1. Ba₂CN₂F₂ (P3̄m1): PBEsol calculated direct gap Eg,dir 3.706 eV
2. Cs2Sn2Cl5I (Amm2), -2% biaxial strain in the (001) plane: mBEEF calculated direct gap Eg,dir 1.296 eV
3. InB4P4Sb (I-4): HSE06 calculated direct gap Eg,dir 2.171 eV
4. Mg₄Zn₃O₇ (I4/mmm), (001) in-plane biaxial strain of -3%: LDA calculated direct gap Eg,dir 2.968 eV
5. In₂Ga₂S₃Se (R3m), ε_biax = +2% in the (0001) plane, all other strains zero: r²SCAN0 calculated direct gap Eg,dir 2.238 eV
6. rubidium tantalate (R3̄): LDA calculated direct gap Eg,dir 4.382 eV
7. Cd₂ThS₄ (Cmmm): HSE06 calculated direct gap Eg,dir 1.189 eV
8. Ag2N2C2SO (Pm): DD-r²SCANH calculated direct gap Eg,dir 4.511 eV
9. SrMgSe2 (R-3m), +1.5% biaxial strain in the (0001) plane: HSE06 calculated direct gap Eg,dir 3.003 eV
10. Hg₂Mg₂S₃Se (Pmm2), same cell size and shape as Cd₂Mg₂S₃Se: HISS+SOC calculated direct gap Eg,dir 2.169 eV
11. potassium hexafluorotantalate (Fm3̄m): PBEsol calculated direct gap Eg,dir 6.514 eV
12. PbSi₂Ge₂ (Cm), same cell size and shape as SnSi₂Ge₂: HSE12s calculated direct gap Eg,dir 0.474 eV
13. LiAgGa2S4 (I-42m): PBEsol calculated direct gap Eg,dir 1.442 eV
14. ScIn₂N₃ (Immm): r²SCANh calculated direct gap Eg,dir 2.489 eV
15. BaCaZnAs₂ (Cmc2₁): HSE06 calculated direct gap Eg,dir 1.264 eV
16. magnesium bromide (R3̄m): TM calculated direct gap Eg,dir 4.739 eV; vs experiment: MgBr2 (P-3m1): band gap 8.2 eV
17. AgInGeSe₄ (I4̄), under uniaxial strain of +0.5% in the [001] direction: DD-r²SCANH calculated direct gap Eg,dir 2.131 eV
18. BaHgSe₂ (Amm2), under uniaxial strain of +2% in the [100] direction: Hartree-Fock calculated direct gap Eg,dir 7.355 eV; vs experiment: unstrained BaHgSe2 (Pmc21): band gap 1.56 eV (optical diffuse reflectance spectroscopy)
19. Hf₂TiS₂Se₄ (P3̄m1): HSE12s calculated direct gap Eg,dir 0.621 eV
20. Zn₃GaAlS₆ (R3m): HISS calculated direct gap Eg,dir 0.811 eV, hole conductivity effective mass (directional harmonic mean) 0.497 mₑ
21. Li5PS (P4/mmm): evGW@r²SCAN calculated direct gap Eg,dir 3.708 eV
22. orthorhombic yttrium indium oxide, (001) in-plane biaxial strain of +3%: rev-vdW-DF2 calculated direct gap Eg,dir 2.541 eV
23. BaSrCa2P2O (I4mm), +0.5% uniaxial strain along [001]: HSE06 calculated direct gap Eg,dir 1.495 eV, strain energy per atom 0.157 meV atom⁻¹, applied uniaxial stress (σ > 0 for tension) 0.405 GPa
24. ordered Hf₀.₇₅Zr₀.₂₅Se₂ (P3̄m1): HSE06 calculated direct gap Eg,dir 1.877 eV